DFT results

Formula  Symmetry  Case  Theory  Remark  Result  measured
Co₆HgSn  R-3m  -  DFT-PBEsol  -  density 11.03 g/cm³; mean distance to the nearest neighbour 2.510 Å; lattice constant a 4.152 Å; lattice constant c 20.37 Å; mean distance from the Co site to its first shell of neighbours 2.617 Å  -
CuAl₅  P4/mmm  -  DFT-PBE  -  resistivity times mean free path, ρλ (along c) 7.301 10⁻¹⁶ Ω m²  -
Ba₂BiTaS₆  R-3  -  PET-OMat-S (machine-learned potential)  without LO-TO splitting  highest zone-center phonon 391 cm⁻¹  -
InBSb₂  P-4m2  (001) plane strained biaxially by +1%  DFT-PBEsol  doubtful  density of states within about 0.2 eV of the Fermi level 0.136 states/eV per atom  -
hafnium zirconate  I4₁/a  +0.8% strain applied along the [001] axis  optB88-vdW  -  electron effective mass 0.87 electron masses  -
alpha-dilithium oxide  -  -  PBE+D3  -  hole mass (harmonic mean over directions) 1.352 m_e  -
Pt₃TeSe₅  Cm  (010) plane strained biaxially by -1.6%  PBE+D3(BJ)  -  volume 20 Å³ per atom  -
NbWN₂Cl₂  Cm  (100) plane strained biaxially by -1.2%  vdW-DF-C09  -  volume 14 Å³ per atom  -
WMoSi₄  C2/m  shear strain of +1.5% between the [001] and [010] directions  DFT-PBE  -  density of states within about 0.2 eV of the Fermi level 0.088 states/eV per atom; energy relative to the unstrained cell 1.937 meV/atom; shear stress 2.978 GPa  -
Cr3Ge  Cmmm  -  MACE-MPA-0 (machine-learned potential)  -  energy relative to the Pm-3m structure 35.34 meV/atom  -
Ta₅Ti₂C₆Si  R3m  -  SCAN  -  density of states within about 0.4 eV of the Fermi level 0.393 states/eV per atom  -
NiOsCl6  C2  -  DFT (LDA)  -  volume 20 Å³ per atom  -
GeSb₂S₂Te₂  -  atomically thin sheet  HSE06@PBE  doubtful  ionization energy 4.9 eV  -
Hf₂ZrGeO₈  P2  cell parameters taken from Hf₂TiGeO₈  DFT-r2SCAN  -  mean distance to the nearest neighbour 1.934 Å; mean distance from the Zr site to its 6 nearest neighbours 2.059 Å  -
Cd  Fm-3m  -  DFT-PBEsol  -  volume 21 Å³ per atom  Cd (P63/mmc): volume = 21.59 Å³/atom (diffraction)
Pt4GeV  P-6m2  +2.4% biaxial strain in the (0001) plane, other dimensions held  DFT-r2SCAN  -  spin polarisation near the Fermi level 47.30 %; largest spin moment on one atom 1.762 μB; energy relative to the unstrained cell 26.46 meV/atom; mean in-plane stress, positive in tension 11.01 GPa  -